Al2GaNAs2 (No. 156); WC; heat of formation -0.4 eV/atom
ZnGeSe2 (No. 166); SCAN (remark: doubtful: it includes the strain energy of another functional's geometry); heat of formation -0.3 eV/atom
NbPtSe2Te2 (P2/m); rev-vdW-DF2; heat of formation -0.4 eV/atom
Al2YLaO6 (No. 123); DFT (PBEsol) (remark: doubtful: it includes the strain energy of another functional's geometry); heat of formation -3.4 eV/atom
MoSeTe (No. 187); vdW-DF2; heat of formation -0.3 eV/atom
In3Mg (No. 123), input structure in space group P4/mmm; PBE+D3(BJ); heat of formation 0.0 eV/atom
Co2Ag3Cu (P2/m); PET-OMat-S (machine-learned potential); heat of formation 0.4 eV/atom
RhNiAl2 (C2/m); PW91; heat of formation -0.6 eV/atom
ReW3 (No. 71); DFT (PBEsol); heat of formation 0.0 eV/atom
Sn3HfSe8 (No. 115); DFT (PBEsol); heat of formation -0.4 eV/atom
Sn2LaLiO6 (No. 25); DFT-LDA; heat of formation -2.5 eV/atom
KScTi2O6 (I-42m); DFT (PBE) (remark: doubtful: it includes the strain energy of another functional's geometry); heat of formation -2.8 eV/atom
In2TeS (Ima2); SCAN (remark: doubtful: it includes the strain energy of another functional's geometry); heat of formation -0.4 eV/atom
Ti3HfC4 (No. 12); PET-OMat-S (machine-learned potential); heat of formation -0.9 eV/atom
Ir2Mn3Cr3 (No. 187); DFT-LDA; heat of formation -0.1 eV/atom
Al2AgTi (No. 156); SevenNet-l3i5 (machine-learned potential); heat of formation -0.1 eV/atom
NiCo2Fe3 (No. 164); PET-OMat-S (machine-learned potential); heat of formation 0.0 eV/atom
ZrHfPb2O6 (No. 87); DFT (PBEsol); heat of formation -2.6 eV/atom
ZrWTe8 (P422); DFT (PBEsol); heat of formation -0.3 eV/atom
anatase-type SnO2; DFT (PBEsol); heat of formation -1.7 eV/atom; vs experimental value: SnO2 (P42/mnm): formation enthalpy = -577.6 kJ/mol (298 K)
Sb2Se3 (No. 62); PET-MAD-S 1.6+D3(BJ) (machine-learned potential); heat of formation -0.3 eV/atom; vs experimental value: formation enthalpy = -128.7 kJ/mol, or -0.2668 eV/atom (298.15 K, weighted average of two determinations, calorimetry)
CdSnO2 (No. 99); PBEsol+D3(BJ) (remark: doubtful: it includes the strain energy of another functional's geometry); heat of formation -1.0 eV/atom
CuCrO2 (C2/m); DFT (PBE); heat of formation -1.5 eV/atom; vs experimental value: CuCrO2 (delafossite 3R, R-3m): formation enthalpy = -670.8 kJ/mol (powder, 298 K, third-law analysis of literature emf data with measured heat capacity)
Hf5SiN8 (No. 166); vdW-DF-cx; heat of formation -1.6 eV/atom